Simulation summary

formula & symmetry & case & method & remark & result & observed \\
\hline
AuAsS & Pnma & - & PBEsol & - & lowest optical phonon at the zone centre (negative if imaginary) 17.00 cm⁻¹ & - \\
BaYCa₂Pt intermetallic & P4/mmm & - & PET-OMat-S (machine-learned potential) & - & bulk modulus 31 GPa & - \\
RhLi2Ga & P4/mmm & - & PBEsol & without LO-TO splitting & highest zone-center phonon 465 cm-1 & - \\
Cu₂BeGeS₄ & I-42m & - & PET-OMAD-S (machine-learned potential) & - & volume 16.8 Å³/atom & - \\
CoNiAl₂ intermetallic & P4/mmm & same cell size and shape as CoNiZn₂ & PBEsol & without LO-TO splitting & highest zone-center phonon 328 cm-1 & - \\
Zr₂Ru₃PtSi₃ (zirconium ruthenium platinum silicide) & Amm2 & - & HSE06 & - & computed band gap 0.00 eV & - \\
3C-silver & - & - & r²SCAN & - & density of states within about 0.4 eV of the Fermi level 0.256 states/eV per atom; Drude plasma energy (mean over directions) 9.344 eV; resistivity times mean free path, ρλ (mean over directions) 8.494 10⁻¹⁶ Ω m² & plasma energy = 9.1 eV (Drude model parameter) \\
Ag₄KCsRb₂S₄ & C2/m & (100) in-plane biaxial strain of -1% & evGW0@r²SCAN & - & computed smallest direct gap 1.226 eV & - \\
A15 Cr₃Ge & - & -4.5% biaxial strain in (111), no Poisson relaxation & CHGNet 0.3.0 (machine-learned potential) & - & energy relative to the unstrained cell 78.67 meV/atom; mean in-plane stress, positive in tension -29.07 GPa & - \\
NaAgHgSiSeTe3 & P1 & - & PBEsol & - & lattice constant a 5.937 Å; lattice constant b 6.111 Å; lattice constant c 7.357 Å; density 5.832 g/cm³; mean distance to the nearest neighbour 2.541 Å & - \\
Mn₂C (manganese carbide) & I4/mcm & - & PET-OMat-S (machine-learned potential) & - & volume 8.6 Å³/atom & - \\
MnRu2Sb & Fm-3m & - & HSE06 & - & density of states within about 0.2 eV of the Fermi level 0.320 states/eV per atom; spin polarisation near the Fermi level 63.70 %; largest spin moment on one atom 4.153 μB & ordered moment = 4.4 μB (for Mn, neutron diffraction) \\
CsLiMnTe₂ (cesium lithium manganese telluride) & I-4m2 & - & r²SCAN & not the ground state & hole mass (harmonic mean over directions) 0.739 m_e; largest spin moment on one atom 4.554 μB & - \\
BaYSb (barium yttrium antimonide) & P4/nmm & - & r²SCAN & without LO-TO splitting & highest zone-center phonon 162 cm-1 & - \\
SnHf₂SSe₅ & P3m1 & +2.4% [11-20] uniaxial strain & rev-vdW-DF2 & - & computed band gap 0.30 eV & - \\
InAl₂As₃ (indium aluminum arsenide) & Imm2 & - & LDA (VWN) & - & computed smallest direct gap 0.874 eV & - \\